Calculated properties

Calculations on Rb4HCl3 [P4/mmm] (-0.5% biaxial strain in the (100) plane) with DFT (PBEsol) yield a calculated band-gap energy of 3.1 eV.
With HSE06 hybrid DFT, we obtain for monoclinic gadolinium orthogallate [C2/m] a largest on-site spin moment of 6.865 μ_B.
With DFT (PBE), we obtain for hexagonal MoNbTe4 [P-6m2] a calculated band-gap energy of 0.0 eV.
When unstrained BaCl2 (Fm-3m) is measured, the volume is 32.95 Å³/atom (diffraction). With MACE-MPA-0 (machine-learned potential), we obtain for cubic BaCl2 [Fm-3m] (+0.5% uniaxial strain along [001]) an average volume per atom of 34 A^3/atom.
Calculations on monoclinic CdNaBO3 [C2/c] (on the lattice of NaMgBO3) with DFT (PBEsol) yield a hole effective mass (harmonic mean over directions) of 1.305 m_e.
With r2SCAN meta-GGA, we obtain for monoclinic Zn4S3Se [Pm] (+0.75% uniaxial strain along [001]) a calculated minimum direct energy gap of 2.361 eV.
Calculations on orthorhombic Zr2SnBaO6 [Cmcm] with DFT (PBE) yield an average volume per atom of 15 A^3/atom.
With HSE06@PBE, we obtain for hexagonal AlRbSiO4 [P63] (-3% uniaxial strain along [11-20]) a calculated band-gap energy of 6.3 eV.
Calculations on TlSe-type thallium indium disulfide with DFT-LDA yield an E_f of -0.7 eV atom⁻¹.
In experiments on unstrained RbBr (Fm-3m), the band gap is 7.2 eV. With HSE06@PBE, we obtain for cubic rubidium bromide [Pm-3m] (+1% biaxial strain in the (001) plane) a calculated band-gap energy of 5.5 eV.
Calculations on hexagonal HfGaAs2F [P-6m2] with PET-MAD-S 1.6 (machine-learned potential) (remark: without LO-TO splitting) yield a highest Γ-point phonon frequency of 298 cm⁻¹.
Calculations on ZnNb2Se6 [P42/mnm] (at 6 GPa) with DFT (PBEsol) yield a DOS within ~0.4 eV of EF of 0.484 states/eV per atom.